PET-MAD-S 1.6 (machine-learned potential) gives SiGe2C (space group P-4m2) (+1.5% uniaxial strain along [100], other dimensions held) a lowest ω$_{opt}$(Γ) (< 0 if imaginary) of 143.2 1/cm. PBE+D3(BJ) gives orthorhombic TiF$_{2}$Br$_{2}$ (space group Cmmm, orthorhombic) a unit cell dimension a of 3.906 Å, a b lattice parameter of 16.15 Å, a c-axis length of 3.902 Å, a volumetric mass density of 3.314 g/cm3 and a nearest-neighbor distance averaged over all atoms of 2.132 Å. WC gives tetragonal Zn$_{4}$MgO$_{5}$ (space group I$\bar{4}$m2, tetragonal) (+3% biaxial strain in (110), no Poisson relaxation) a m$_{h}$* (harmonic average over directions) of 0.550 m0. PBE0 gives orthorhombic SnTiBa$_{2}$O$_{6}$ (space group Amm2, orthorhombic) (+2% axial strain in the [001] direction) a calculated band-gap energy of 4.44 eV. PBE gives tetragonal GaInCu$_{2}$Se$_{4}$ (space group I$\bar{4}$, tetragonal) (-1.5% (001) biaxial strain) an energy relative to the unstrained structure of 2.394 meV per atom and an average in-plane stress (tensile positive) of -1.025 GPa. LDA predicts that rhombohedral Al$_{2}$Ga$_{2}$In$_{3}$P$_{7}$ (space group R3m, rhombohedral) (-1.2% (10$\bar{1}$0) biaxial strain) has a strain along the (10$\bar{1}$0) plane normal of 0.886 %. PBE predicts that monoclinic GeSi$_{2}$ (space group C2/c, monoclinic) has a distance from silicon to the closest atom in its first coordination shell of 2.356 Å and a longest Si bond length in the first coordination shell of 2.438 Å. PBEsol gives fcc Ta a density of states within about 0.2 eV of the Fermi energy of 1.202 states/eV per atom and a mean carrier speed at the Fermi energy of 5.713 10⁵ m/s. PBE gives trigonal MoTi$_{4}$CAs$_{4}$ (space group P3m1, trigonal) a calculated band-gap energy of 0.00 eV. RPBE predicts that rhombohedral PbGaAu$_{4}$ (space group R3, rhombohedral) (external pressure of 3 GPa) has a density of states within about 0.2 eV of the Fermi energy of 0.333 states/eV per atom. PBEsol predicts that Ru (-2.4% (11$\bar{2}$0) biaxial strain) has a density of states within about 0.2 eV of the Fermi energy of 0.751 states/eV per atom, a mean carrier speed at the Fermi energy of 6.832 10⁵ m/s, an energy relative to the unstrained structure of 38.04 meV per atom and an average in-plane stress (tensile positive) of -19.30 GPa. PBE gives tetragonal Nb$_{2}$Cr$_{2}$C$_{3}$ (space group I4/mmm, tetragonal) a magnetization M of 0.21 Bohr magnetons per atom. GFN1-xTB (tight binding) predicts that B1 InAs has an energy relative to wurtzite of -372.4 meV per atom. PBEsol predicts that Al3PAs2 (space group P3m1) (+1.5% biaxial strain in the (0001) plane) has a lowest ω$_{opt}$(Γ) (< 0 if imaginary) of 66.38 1/cm and a mean electronic dielectric constant ε$_{∞}$ of 9.221. r2SCAN predicts that lonsdaleite Ge has a lowest ω$_{opt}$(Γ) (< 0 if imaginary) of 54.18 1/cm. LDA predicts that orthorhombic ZrHfSr$_{2}$O$_{6}$ (space group Amm2, orthorhombic) has an enthalpy of formation of -3.72 eV per atom. PBE gives hexagonal NbTaN$_{2}$ (space group P$\bar{6}$, hexagonal) (-4.5% axial strain in the [0001] direction) a unit cell dimension a of 5.285 Å, a c-axis length of 5.575 Å, a volumetric mass density of 11.15 g/cm3, a nearest-neighbor distance averaged over all atoms of 2.085 Å, a distance from tantalum to the closest atom in its first coordination shell of 2.053 Å and a longest Ta bond length in the first coordination shell of 2.141 Å. r2SCAN gives rhombohedral InAl$_{4}$N$_{5}$ (space group R$\bar{3}$m, rhombohedral) an enthalpy of formation of -1.04 eV per atom. PBEsol gives monoclinic Ti$_{4}$GeSi$_{7}$ (space group C2, monoclinic) (-2.4% axial strain in the [010] direction) a longest Si bond length in the first coordination shell of 3.189 Å and an average strain perpendicular to the loading direction of 0.165 %. PET-OMat-S (machine-learned potential) gives WMoCo6 (space group P-6m2) (-1% uniaxial strain along [0001]) an energy relative to the unstrained structure of 1.491 meV per atom and an applied uniaxial stress (σ > 0 for tension) of -4.152 GPa. SevenNet-l3i5 (machine-learned potential) gives orthorhombic Al$_{8}$Co$_{3}$Ni$_{5}$ (space group Pmmm, orthorhombic) a VRH shear modulus G of 52.68 GPa, an E$_{Hill}$ of 142.8 GPa, a Poisson's ratio ν$_{H}$ in the Hill approximation of 0.355, an isotropic aggregate V$_{P}$ of 6.278 km/s, a transverse acoustic velocity v$_{T}$ in polycrystalline form of 2.974 km/s and a θ$_{D}$ from elastic constants of 435.7 K. LDA predicts that hexagonal PtFe (space group P$\bar{6}$m2, hexagonal) (external pressure of 8 GPa) has a volume of 12.7 Å³/atom. When PtFe (P4/mmm) at ambient pressure is measured, the volume is 13.80 Å³/atom (diffraction). PBEsol predicts that Ba2HfTiO6 (space group Fm-3m) (remark: doubtful: the cells may differ in a second way, such as a distortion that only some of them made, so their differences needn't come from the stated change) has a calculated band-gap energy of 2.49 eV. Experiment gives BaHf0.5Ti0.5O3 (alloy, amorphous) an optical gap of 4.6 eV (film, direct allowed transition fit, spectroscopic ellipsometry). SevenNet-0 (machine-learned potential) gives tetragonal Re$_{2}$TeMoO$_{12}$ (space group P4mm, tetragonal) a volume of 14.1 Å³/atom.